Calculated properties

compound & space group & system & functional & remark & work function Φ [eV] & lab value \\
\hline
GaNbSi$_2$ & P2$_1$, No. 4 & (001) facet, 5.0 Å film & DFT-PBEsol & - & 4.7 & - \\
FeS & P4/nmm, No. 129 & 2D sheet, 3 layers & r2SCAN+rVV10 & doubtful & 4.9 & - \\
CrPAs & C2/m, No. 12 & (100) facet, 3.6 Å film & DFT-r2SCAN & - & 4.6 & - \\
t-Te & - & (10$\bar{1}$1) facet, 18.9 Å film & HSE03 & doubtful: the cells may differ in a second way, such as a distortion that only some of them made, so their differences needn't come from the stated change & 5.0 & Te (P3121): work function = 4.73 eV (approximate, photoelectric threshold) \\
VSn$_2$S$_6$ & C2/m, No. 12 & 2D sheet, 1 layer & DFT (LDA) & - & 6.2 & - \\
ordered Ta$_{0.5}$Nb$_{0.5}$C & P$\bar{6}$m2, No. 187 & (11$\bar{2}$0) facet, 3.7 Å film & DFT-PBEsol & - & 4.0 & - \\
ZrNbC$_2$ & R$\bar{3}$m, No. 166 & (10$\bar{1}$0) facet, 3.7 Å film & DFT-PBEsol & - & 3.2 & - \\
MnNi$_2$ & I4/mmm, No. 139 & (110) facet, 9.3 Å film & DFT-PBE & - & 4.4 & - \\
RuNiGeSi & P2$_1$, No. 4 & (001) facet, 13.9 Å film & DFT-PBE & - & 4.3 & - \\
B19 TiPd & Pmma & (001) surface, 9.8 Å film & optB86b-vdW & - & 4.1 & - \\
AuCu3-type NdPt$_3$ & - & (111) facet, 4.7 Å film & DFT-PBEsol & - & 3.7 & - \\
ordered W$_{0.5}$Mo$_{0.5}$Ge$_{0.5}$Si$_{1.5}$ & Amm2, No. 38 & (010) facet, 9.1 Å film & PW91 & - & 4.3 & - \\
V$_3$GeN & Cmcm, No. 63 & (110) facet, 8.6 Å film & DFT-r2SCAN & - & 3.9 & - \\
hcp Zr & - & (0001) facet, 12.8 Å film & DFT (LDA) & - & 4.6 & Zr (P63/mmc): work function = 4.05 eV (photoelectric measurement) \\
LiAg$_3$ & I4/mmm, No. 139 & (100) facet, 4.0 Å film & DFT-PBEsol & - & 4.1 & - \\
WFeCo$_2$P$_2$ & Pmn2$_1$, No. 31 & (100) facet, 7.2 Å film & DFT-PBEsol & - & 4.9 & - \\